First-principles data

formula  symmetry  system  method  remark  result  measured
Ba4PbAt4  -  thin (001)-oriented layer, about 11 Å thick (on the ordered crystal's own axes), with I for the outermost At  HSE12  -  electron affinity (EA) 2.3 eV  -
K3NbSeTe3  R3m  neutral vacant Te site, 32-atom cell  GW (G₀W₀@r2SCAN)  -  calculated width of the largest electronic gap close to E_F 1.076 eV  -
Zr4NbPd3  P4/mmm  (110) surface, 7.2 Å film  r2SCAN  -  nearest-neighbor distance averaged over all atoms 2.803 angstrom; film thickness (nucleus to nucleus) 4.870 angstrom; shortest interatomic distance 2.713 angstrom  -
Ba3Y4O9  R3  -  DD-r2SCANH  -  calculated width of the largest electronic gap close to E_F 5.822 eV; calculated energy gap between occupied and unoccupied states 5.822 eV  band gap = 5.59 eV (powder, diffuse reflectance)
In3GaNAs3  Cm  (010) surface, 10.1 Å film  HSE06  doubtful: it includes the strain energy of another functional's geometry  surface formation energy 0.4 J m⁻²  -
hexagonal CdSe  -  (10-10) surface, 3.7 Å film  PBEsol  -  surface formation energy 0.3 J m⁻²  -
Ba3Au3Ag2  P2_1/m  Pd substitutional on Ag, 1 in 8  rev-vdW-DF2  doubtful: it includes the strain energy of another functional's geometry  substitutional energy -0.3 eV  -
Mo3SnS5Se3  P3m1  neutral Se-on-Mo antisite (next to 6 S), 36-atom cell  LDA  -  calculated energy gap between occupied and unoccupied states 0.000 eV  -
ZnPSeS2  C2/m  -  r2SCAN+D3(BJ)  -  calculated minimum direct band gap 2.455 eV  -
BeCdSe2  Pmc2_1  (010) surface, 13.9 Å film  HSE12s  -  calculated minimum direct band gap 2.719 eV  -
Ta3NbV2C3  Cm  neutral C vacancy (next to 2 Nb, 3 Ta and 1 V), 27-atom cell  r2SCAN+SOC  -  DOS near E_F (about ±0.4 eV) 0.496 states/eV per atom  -
In3Ga3PAs5  Pm  Ge substitutional on In (next to 2 As and 2 P), 1 in 6  r2SCAN+SOC  doubtful: it includes the strain energy of another functional's geometry  substitutional energy 1.5 eV  -
HfNiP  P-6m2  Al substituting for Ni, 1 in 12  HSE06  -  DOS near E_F (about ±0.4 eV) 0.345 states/eV per atom  -
BaSrAg2Sb2  P-3m1  -  B1WC  -  calculated width of the largest electronic gap close to E_F 0.662 eV; calculated energy gap between occupied and unoccupied states 0.662 eV  -
D019 Ti3Sn  P6_3/mmc  Ag substitutional on Sn, 16.7% Ag  vdW-DF3-opt1  doubtful: the average over energy may be far from the value at the Fermi level itself, and can even change the other way  DOS near E_F (about ±0.4 eV) 1.249 states/eV per atom  -
Sn4SbP2  R-3m  (10-11) surface, 3.5 Å film  PBEsol  -  surface formation energy 0.6 J m⁻²  -
CaBi2O4  C2/m  (001) surface, 12.2 Å film  HSE06  -  surface formation energy 0.2 J m⁻²  -
MgTiPt6  P4/mmm  W substituting for Ti, 1 in 4  WC  -  DOS near E_F (about ±0.4 eV) 0.543 states/eV per atom  -
Li6PO5Br  F-43m  neutral Br vacancy, 52-atom cell  HSE06  -  calculated width of the largest electronic gap close to E_F 4.414 eV; calculated energy gap between occupied and unoccupied states 1.412 eV; M_tot per cell 1 μB; maximum local spin moment 0.009 μB  -
Bi2Ti2O7  C2/m  (110) surface, 16.7 Å film  vdW-DF3-opt2  -  IP 6.4 eV  -
HfZrN2  P63/mmc  (11-20) surface, 6.3 Å film  PBEsol  -  surface formation energy 2.8 J m⁻²  -
B1 CdO  -  Er substitutional on Cd, 1 in 16  HSE12s  -  M_tot per cell 3.006 μB; maximum local spin moment 3.045 μB  -
NiPt  P3m1  (11-20) surface, 5.3 Å film  LDA  doubtful: it includes the strain energy of another functional's geometry  surface formation energy 2.8 J m⁻²  -
NbMoS2Se2  Pm  As substitutional on Se (site 4 of 4), 1 in 8  r2SCAN+D3(BJ)  -  a-axis length 5.729 angstrom; lattice parameter b 3.292 angstrom; length of lattice vector c 12.67 angstrom; mean distance between the dopant and its 3 nearest neighbours 2.617 angstrom; change in cell volume per atom -0.469 %  -